Calculated properties

O3Sc2 [R-3] | r²SCAN | crystal density 3.724 g cm⁻³ | average nearest-neighbour interatomic distance 2.058 angstrom | lattice parameter a 5.385 angstrom | lattice parameter c 14.69 angstrom | shortest Sc–X distance (X any atom) 2.043 angstrom [observed: O3Sc2 (Ia-3): density 3.84 g/cm³ (ceramic, 298 K)]
B2 CuPd [Pm-3m] | GGA-PBE | crystal density 10.26 g cm⁻³ | average nearest-neighbour interatomic distance 2.615 angstrom | lattice parameter a 3.019 angstrom | average distance from the Pd site to its 8 nearest neighbors 2.615 angstrom [observed: a = 2.99 Å (CsCl type)]
ReS3SeTi [P3m1] | PBE+D3(BJ) | crystal density 6.155 g cm⁻³ | average nearest-neighbour interatomic distance 2.422 angstrom | lattice parameter a 3.293 angstrom | lattice parameter c 11.75 angstrom | average distance from the Re site to its 6 nearest neighbors 2.397 angstrom
O6ScSn2Ta [Amm2] | r²SCAN | crystal density 6.680 g cm⁻³ | average nearest-neighbour interatomic distance 1.993 angstrom | lattice parameter a 8.012 angstrom | b-axis length 5.867 angstrom | lattice parameter c 5.916 angstrom | average distance from the Sn site to its 3 nearest neighbors 2.250 angstrom
ZrNbHf2Si4 [Pmmm] | GGA-PBEsol | crystal density 8.116 g cm⁻³ | average nearest-neighbour interatomic distance 2.668 angstrom | lattice parameter a 3.778 angstrom | b-axis length 4.652 angstrom | lattice parameter c 7.606 angstrom | average first-shell bond length around the Hf site 2.848 angstrom
CdIn2S4 [I-4] | r²SCAN | crystal density 4.263 g cm⁻³ | average nearest-neighbour interatomic distance 2.489 angstrom | lattice parameter a 5.728 angstrom | lattice parameter c 11.17 angstrom | average distance from the S site to its 3 nearest neighbors 2.503 angstrom [observed: CdIn2S4 (spinel, Fd-3m): density 4.93 g/cm³]
ZnSiN2 [P21/c] | GGA-PBE | crystal density 4.522 g cm⁻³ | average nearest-neighbour interatomic distance 1.814 angstrom | lattice parameter a 5.372 angstrom | b-axis length 6.270 angstrom | lattice parameter c 5.303 angstrom | conventional unit cell angle β 92.52 deg
HfO6Sr2Zr [Pmm2] | GGA-PBEsol | crystal density 6.418 g cm⁻³ | average nearest-neighbour interatomic distance 2.160 angstrom | lattice parameter a 4.104 angstrom | b-axis length 8.212 angstrom | lattice parameter c 4.153 angstrom | average distance from the Zr site to its 6 nearest neighbors 2.069 angstrom
O2Ta [Pbca] | GGA-PBE | crystal density 10.80 g cm⁻³ | average nearest-neighbour interatomic distance 2.062 angstrom | lattice parameter a 4.972 angstrom | b-axis length 5.360 angstrom | lattice parameter c 9.828 angstrom | shortest Ta–X distance (X any atom) 2.037 angstrom [observed: O2Ta (phase not stated): density 10 g/cm³ (tetragonal)]
GaZn2 [I4/mmm] | GGA-PBEsol | crystal density 7.276 g cm⁻³ | average nearest-neighbour interatomic distance 2.719 angstrom | lattice parameter a 2.776 angstrom | average distance from the Zn site to its 12 nearest neighbors 2.768 angstrom
AuSbO2 [P3m1] | GGA-PBEsol | crystal density 8.951 g cm⁻³ | average nearest-neighbour interatomic distance 2.129 angstrom | lattice parameter a 3.831 angstrom | lattice parameter c 5.118 angstrom | average distance from the O site to its 4 nearest neighbors 2.273 angstrom
SrPd2Si2 [I4/mmm] | r²SCAN | crystal density 6.386 g cm⁻³ | average nearest-neighbour interatomic distance 2.644 angstrom | lattice parameter a 4.309 angstrom | lattice parameter c 9.991 angstrom | average distance from the Si site to its 5 nearest neighbors 2.492 angstrom [observed: a = 4.31 Å]
ordered W0.5Mo0.5N [P6_3/mmc] | GGA-PBE | crystal density 12.57 g cm⁻³ | average nearest-neighbour interatomic distance 2.176 angstrom
Fe3NiN [Pm-3m], -1.5% uniaxial strain along [110] | GGA-PBEsol | crystal density 7.727 g cm⁻³ | average nearest-neighbour interatomic distance 2.008 angstrom | shortest Ni–X distance (X in the first shell) 2.598 angstrom | longest Ni–neighbour distance in the first coordination sphere 2.657 angstrom | mean strain normal to the load axis 0.493 %
MoReS4 [P-6m2] | rev-vdW-DF2 | crystal density 6.426 g cm⁻³ | average nearest-neighbour interatomic distance 2.408 angstrom | lattice parameter a 3.175 angstrom | lattice parameter c 12.15 angstrom | average distance from the Mo site to its 6 nearest neighbors 2.413 angstrom
GeN4Sn2 [Pm] | GGA-PBEsol | crystal density 5.855 g cm⁻³ | average nearest-neighbour interatomic distance 1.939 angstrom | lattice parameter a 8.455 angstrom | b-axis length 3.305 angstrom | lattice parameter c 8.482 angstrom | conventional unit cell angle β 118.8 deg
VSiC2 [Pm] | GGA-PBEsol | crystal density 4.462 g cm⁻³ | average nearest-neighbour interatomic distance 1.907 angstrom | lattice parameter a 5.161 angstrom | b-axis length 2.993 angstrom | lattice parameter c 12.42 angstrom | conventional unit cell angle β 91.52 deg
Fe2Pb [P63/mmc] | GGA-PBEsol | crystal density 11.62 g cm⁻³ | average nearest-neighbour interatomic distance 2.598 angstrom | lattice parameter a 4.454 angstrom | lattice parameter c 5.304 angstrom | average distance from the Pb site to its 11 nearest neighbors 2.762 angstrom
OPdS [R3m] | PBE+D3(BJ) | crystal density 5.339 g cm⁻³ | average nearest-neighbour interatomic distance 2.193 angstrom | lattice parameter a 3.290 angstrom | average distance from the Pd site to its 6 nearest neighbors 2.216 angstrom
Al2AsB4N5 [P3m1] | PBE+D3(BJ) | crystal density 3.501 g cm⁻³ | average nearest-neighbour interatomic distance 1.721 angstrom | lattice parameter a 2.679 angstrom | lattice parameter c 18.47 angstrom | average distance from the As site to its 3 nearest neighbors 2.071 angstrom
MgO3Sn [R32] | r²SCAN | crystal density 5.640 g cm⁻³ | average nearest-neighbour interatomic distance 2.041 angstrom | lattice parameter a 5.240 angstrom | lattice parameter c 14.19 angstrom | average distance from the Mg site to its 6 nearest neighbors 2.116 angstrom
BiCe2Sb [R-3m] | GGA-PBEsol | crystal density 8.039 g cm⁻³ | average nearest-neighbour interatomic distance 3.147 angstrom | lattice parameter a 4.466 angstrom | lattice parameter c 21.92 angstrom | average distance from the Ce site to its 6 nearest neighbors 3.160 angstrom
VBr2 [P-3m1] | PBE+D3(BJ) (remark: not the ground state) | crystal density 4.693 g cm⁻³ | average nearest-neighbour interatomic distance 2.621 angstrom | lattice parameter a 3.782 angstrom | lattice parameter c 6.019 angstrom | average distance from the Br site to its 3 nearest neighbors 2.621 angstrom [observed: density 4.58 g/cm³ (298 K), a = 3.77 Å]
NbS2 [I4_1/a] | GGA-PBEsol | crystal density 4.386 g cm⁻³ | average nearest-neighbour interatomic distance 2.356 angstrom | lattice parameter a 11.75 angstrom | lattice parameter c 6.888 angstrom | average distance from the S site to its 3 nearest neighbors 2.454 angstrom [observed: NbS2 (phase not stated): density 4.4 g/cm³]
CuAu-type In0.5Ga0.5P | GGA-PBEsol | crystal density 4.532 g cm⁻³ | average nearest-neighbour interatomic distance 2.415 angstrom | lattice parameter a 3.987 angstrom | lattice parameter c 5.683 angstrom | average distance from the P site to its 4 nearest neighbors 2.450 angstrom
CsCl-type BrCs [Pm-3m] | GGA-PBEsol | crystal density 4.612 g cm⁻³ | average nearest-neighbour interatomic distance 3.678 angstrom | lattice parameter a 4.247 angstrom | shortest Cs–X distance (X any atom) 3.678 angstrom [observed: density 4.433 g/cm³ (single crystal, 300 K), a = 4.286 Å (CsCl type, 298 K)]
ClNZn2 [P3m1] | GGA-PBEsol | crystal density 4.538 g cm⁻³ | average nearest-neighbour interatomic distance 2.039 angstrom | lattice parameter a 3.419 angstrom | lattice parameter c 6.514 angstrom | average first-shell bond length around the Zn site 1.961 angstrom
C3GeSn4 [P3m1] | rVV10 | crystal density 6.145 g cm⁻³ | average nearest-neighbour interatomic distance 2.284 angstrom | lattice parameter a 3.761 angstrom | lattice parameter c 12.87 angstrom | average first-shell bond length around the Sn site 2.268 angstrom
MgCd3Sn2O6 [P3m1] | GGA-PBEsol | crystal density 5.874 g cm⁻³ | average nearest-neighbour interatomic distance 2.163 angstrom | lattice parameter a 3.536 angstrom | lattice parameter c 18.14 angstrom | average distance from the Sn site to its 4 nearest neighbors 2.296 angstrom
diamond-structure Pb | GGA-PBEsol | crystal density 8.382 g cm⁻³ | average nearest-neighbour interatomic distance 2.987 angstrom | lattice parameter a 6.899 angstrom | average distance from the Pb site to its 4 nearest neighbors 2.987 angstrom [observed: Pb (Fm-3m): density 11.35 g/cm³ (rolled)]
BiClCuP [P3m1] | PBE+D3(BJ) | crystal density 5.586 g cm⁻³ | average nearest-neighbour interatomic distance 2.345 angstrom | lattice parameter a 3.791 angstrom | lattice parameter c 8.094 angstrom | average first-shell bond length around the P site 2.173 angstrom
Cd4Li2NiPt [R-3m] | GGA-PBE | crystal density 8.790 g cm⁻³ | average nearest-neighbour interatomic distance 2.751 angstrom | lattice parameter a 4.575 angstrom | lattice parameter c 22.43 angstrom | average distance from the Cd site to its 8 nearest neighbors 2.804 angstrom